DFT results

- Fr1 Hg1 Na1 S2 (space group I4̄m2): GGA-PBEsol hole mass (harmonic mean over directions) 0.395 m_e, shear modulus (Hill average) 13.55 GPa, Young's modulus (Hill average) 34.32 GPa, elastic constant C11 54.15 GPa, elastic constant C12 13.44 GPa
- Au1 Ba1 La1 Te3 (space group P2₁/m): B1WC calculated band gap 1.14 eV
- GaAl4N2As3 (space group I-4m2), on the lattice of GaAl4N2P3: GGA-PBEsol lowest optical phonon at the zone centre (negative if imaginary) 48.13 cm⁻¹
- Mn2RhB2 (space group Cmmm): mBEEF volume 9.9 Å³/atom
- SnHg2ZnTe4 (space group R3m): HSE calculated smallest direct gap 0.963 eV, hole mass (harmonic mean over directions) 0.407 m_e
- Cu1 In1 Mg1 Pt1 (space group F4̄3m): optPBE-vdW elastic constant C44 57.69 GPa, Poisson's ratio (Hill average) 0.392
- Li1 N1 O2 (space group Imm2): LDA formation energy -1.19 eV/atom; vs lab value: Li1 N1 O2 (phase not stated): formation enthalpy = -372.4 kJ/mol (298 K)
- C2 In1 Sn1 Y6 (space group Fm3̄m): GAM lowest optical phonon at the zone centre (negative if imaginary) 75.07 cm⁻¹
- As2 Ge1 Rb2 (space group Ibam): SCAN+rVV10 (remark: doubtful: it includes the strain energy of another functional's geometry) formation energy -0.49 eV/atom
- Au1 Br3 I1 K5 (space group Cm): r²SCAN hole mass (harmonic mean over directions) 3.398 m_e, highest zone-centre vibration of the computed cell 134.4 cm⁻¹, energy of mixing from K5AuI4 and K5AuBr4 in the C2/m structure 4.068 meV/atom
- Bi2 Ca1 Mn2 (space group P2₁/m): r²SCAN (remark: not the ground state) density of states within about 0.2 eV of the Fermi level 0.340 states/eV per atom, spin polarisation near the Fermi level 45.66 %, largest spin moment on one atom 4.341 μB; vs lab value: Bi2 Ca1 Mn2 (trigonal CaAl2Si2-type, P-3m1): ordered moment = 3.85 μB (for Mn, neutron diffraction)
- C1 Ge1 Si2 (space group P4̄m2): GGA-PBEsol formation energy 0.24 eV/atom